Simulation summary

Q: What does r²SCAN give for polar orthorhombic HfO₂ in Pca2₁?
A: The bulk modulus is 222 GPa, the shear modulus is 119 GPa and the Young's modulus is 302 GPa.
Experimentally, HfO2 (P21/c) has a shear modulus of 109.2 GPa (powder, sonic resonance at room temperature). Experimentally, HfO2 (PbCl2 type, Pnma) has a bulk modulus of 340 GPa. Experimentally, HfO2 (monoclinic, P21/c) has a Young's modulus of 240 GPa (298 K).

Task: estimate the r2SCAN+D4 with independent particles and HSE06's gap result for monoclinic LiScSe₂ in C2/m (gap: HSE06, wavelength: 589, thickness: 500).
Answer: electronic permittivity by independent particles 7.39

Q: What does PBE give for orthorhombic K₃BP₂ in Immm?
A: The density is 1.73 g/cm³ and the cohesive energy is 3.04 eV/atom.
When K3BP2 (monoclinic) is measured, the density is 1.802 g/cm³ (single crystal, X-ray density).

Q: What does r²SCAN give for orthorhombic NaLi₂AsO₄ in Pmn2₁?
A: The calculated band gap is 4.94 eV.

Task: estimate the r²SCAN result for tetragonal Rb₂NaLiO₂ in P4/nmm.
Answer: energy above competing phases 39 meV/atom

Q: What does r²SCAN give for tetragonal LiNi₂FeO₄ in I4/mmm?
A: The calculated least direct gap is 1.59 eV.

Q: What does r²SCAN give for tetragonal La₄SbTe₇ in P4̄m2?
A: The density is 6.76 g/cm³, the energy above competing phases is 6 meV/atom, the cohesive energy is 4.44 eV/atom and the states at Fermi level is 0.18 per eV per atom.

Q: What does r2SCAN+rVV10 give for triclinic Mn₂TiO₆ in P1?
A: The formation energy is -2.44 eV per atom.